Computed values

Zr2InS3 (space group P-3m1), external pressure of 1.5 GPa | DFT (r2SCAN) | calculated energy gap 0.00 eV
Sb2SeTe2, sheet, +0.5% uniaxial strain along a shortest lattice vector | HSE06@PBE (remark: doubtful) | ionisation energy 5.53 eV
Na2Mn2AsSb (space group P4mm), +2.4% uniaxial strain along [110] | DFT-PBE | net spin moment 0.00 μ_B/atom
MoReS6 (space group P4/m), external pressure of 6 GPa | DFT-PBEsol | average volume per atom 19.4 Å3/atom
WTi3O8 (space group C2/m), -1% biaxial strain in the (001) plane | DFT-PBEsol | mean density of states in a window of roughly ±0.4 eV centred on EF 0.499 states/eV per atom
B1 ZnTe | DFT-PBE | mean density of states in a window of roughly ±0.2 eV centred on EF 0.512 states/eV per atom | average band velocity magnitude at EF 6.116 10⁵ m/s
Mg5Zn3O8 (space group R3m), (0001) in-plane biaxial strain of -0.5% | DFT-PBE | unit-cell parameter a 2.997 angstrom | lattice parameter c 60.44 angstrom | ρ_calc 4.722 g/cm³ | average nearest-neighbor distance ⟨dNN⟩ 2.132 angstrom | shortest O–X distance (X in the first shell) 2.101 angstrom | largest O–ligand distance in the first coordination shell 2.195 angstrom
IrAl2 (space group P4/mmm), +3% biaxial strain in the (001) plane | DFT-PBE | (001) out-of-plane strain -1.067 %
SrMgSi (space group P4/nmm) | DFT (r2SCAN) | c33 71.38 GPa | c44 34.74 GPa | isotropic Poisson ratio (VRH) 0.198 | longitudinal acoustic velocity (polycrystalline average) 5.522 km/s | polycrystalline shear wave velocity 3.388 km/s | Debye temperature from elastic constants 376.8 K
Mg2Zn3S4Se (space group R3m), uniaxial strain ε = +1.5% along [11-20] | PET-OMat-S (machine-learned potential) | strain energy Es 1.044 meV atom⁻¹ | uniaxial stress (tension positive) 1.002 GPa
AuBiZr2O6 (space group P4/mmm) | DFT-PBEsol | unit-cell parameter a 4.029 angstrom | lattice parameter c 8.368 angstrom | ρ_calc 8.368 g/cm³ | average nearest-neighbor distance ⟨dNN⟩ 2.198 angstrom | shortest Zr–X distance (X in the first shell) 2.047 angstrom | largest Zr–ligand distance in the first coordination shell 2.105 angstrom
cubic Si3N4 | TASK | calculated minimum direct energy gap 4.879 eV; vs measured: band gap 4.8 eV (c (cubic))
TaNbO5 (space group P21/m) | DFT (r2SCAN) | average volume per atom 13.9 Å3/atom
MoPb2 (space group P6222) | DFT (r2SCAN) | c44 47.13 GPa | isotropic Poisson ratio (VRH) 0.307 | longitudinal acoustic velocity (polycrystalline average) 3.514 km/s | polycrystalline shear wave velocity 1.853 km/s | Debye temperature from elastic constants 219.9 K
Cs2Sn2Cl3Br3 (space group Pmmm) | PW91 | hole effective mass (harmonic mean over directions) 0.073 m_e
SnZrGe2Se8 (space group Pmm2), external pressure of 8 GPa | optB88-vdW | calculated energy gap 0.00 eV
AlB2-type MgB2 | MACE-MPA-0 (machine-learned potential) (remark: without LO-TO splitting) | highest Γ-point phonon frequency 584 cm⁻¹
TiO2(B) | SevenNet-l3i5 (machine-learned potential) | average volume per atom 12.2 Å3/atom; vs measured: TiO2 (P42/mnm): volume 10.39 Å³/atom (300 K, diffraction)
rock salt SnTe | DFT-PBEsol | unit-cell parameter a 6.276 angstrom | ρ_calc 6.620 g/cm³ | average nearest-neighbor distance ⟨dNN⟩ 3.138 angstrom | shortest Sn–X distance (X in the first shell) 3.138 angstrom | largest Sn–ligand distance in the first coordination shell 3.138 angstrom; vs measured: a = 6.28 Å (cubic), density 6383 kg/m³, or 6.383 g/cm³ (rock salt, 300 K)
purple plague (AuAl2) | DFT-PBE | unit-cell parameter a 6.057 angstrom | ρ_calc 7.499 g/cm³ | average nearest-neighbor distance ⟨dNN⟩ 2.623 angstrom | shortest Al–X distance (X in the first shell) 2.623 angstrom | largest Al–ligand distance in the first coordination shell 2.623 angstrom; vs measured: a = 5.99 Å (C1 (fluorite or antifluorite type)), density 7.71 g/cm³ (fcc, X-ray density from lattice constant)
Mo2IrCu (space group Pmm2), external pressure of 8 GPa | DFT-PBEsol | average volume per atom 13.7 Å3/atom
Li4Nb3Mn3Te2O16 (space group Cm), uniaxial strain ε = -1.2% along [010] | DFT (r2SCAN) (remark: not the ground state) | average volume per atom 12.3 Å3/atom
1T-TiSe2 (space group P-3m1), (0001) in-plane biaxial strain of -0.5% | PBE+D3(BJ) | calculated energy gap 0.00 eV; vs measured: unstrained TiSe2 (1T, normal state (1x1x1), P-3m1): band gap 0.08 eV (300 K, ARPES)
InGa2N3 (space group P63mc), (0001) in-plane biaxial strain of -0.5% | DFT-PBE | average volume per atom 13.1 Å3/atom
SnGe4S2Se3 (space group R3m), (10-10) in-plane biaxial strain of +2% | r²SCAN+rVV10 | average volume per atom 23.3 Å3/atom
CsTlBr3 (space group Pm-3m), uniaxial strain ε = -3% along [110] | PBE+D4 | average volume per atom 39.3 Å3/atom
InGaAl2O6 (space group R3), uniaxial strain ε = +3% along [11-20] | optB88-vdW | conduction-band effective mass 0.29 m_e
PtAg (space group P-6m2), uniaxial strain ε = +2.25% along [0001] | AM05 | mean density of states in a window of roughly ±0.2 eV centred on EF 0.388 states/eV per atom | average band velocity magnitude at EF 8.847 10⁵ m/s | strain energy Es 5.391 meV atom⁻¹ | uniaxial stress (tension positive) 5.309 GPa
Cu2NiO3 (space group P42/mmc), uniaxial strain ε = +1.2% along [110] | DFT (LDA) | mean density of states in a window of roughly ±0.4 eV centred on EF 0.601 states/eV per atom | strain energy Es 0.123 meV atom⁻¹ | uniaxial stress (tension positive) 0.347 GPa
Nd2CuO4 (space group I4/mmm), uniaxial strain ε = -0.75% along [001] | MACE-MPA-0 (machine-learned potential) | average volume per atom 13.9 Å3/atom; vs measured: unstrained Nd2CuO4 (I4/mmm): volume 13.53 Å³/atom (diffraction)
MoTe2, two-dimensional crystal, -1.6% in-plane biaxial strain | WC | E_vac − EF 4.47 eV
MgGeSi2P4 (space group I-4) | AM05 | mean density of states in a window of roughly ±0.2 eV centred on EF 0.204 states/eV per atom